Calculated properties

Compound; Symmetry; Theory; Result; experiment
Cd6Bi2O9; P2, no. 3; r2SCAN; computed minimum direct band gap 1.18 eV; -
VCu2KS4; Ama2, no. 40; r2SCAN; computed minimum direct band gap 1.35 eV; -
LiLaTe2; Pnma; PBE; computed minimum direct band gap 0.84 eV; -
half-Heusler MgLiSb; F-43m, no. 216; HSEsol; "computed minimum direct band gap 2.51 eV; density 3.56 g/cm3; E_compound − E_competing phases -81 meV/atom"; -
Zr2IBr2Cl3; Amm2; HSE06; computed minimum direct band gap 1.04 eV; -
cubic WCaBa2O6; -; PBE; computed minimum direct band gap 2.88 eV; WCaBa2O6 (I4/m): band gap 3.6 eV (powder, diffuse reflectance)
MgLaNaH6; P3, no. 143; HSE06; computed minimum direct band gap 4.39 eV; -
La4O4Se3; Amm2; r²SCAN+rVV10; computed minimum direct band gap 1.81 eV; band gap 1.9 eV (powder, diffuse reflectance)
BaThTi2O6; Pmc21; r²SCAN+U; computed minimum direct band gap 1.46 eV; -
K3Ag(CN)3; P-1; HSE06; computed minimum direct band gap 3.19 eV; -
TlInP2Se6; P-1; HSE06; computed minimum direct band gap 2.35 eV; -
cubic YHO; F-43m; PBE; computed minimum direct band gap 4.10 eV; -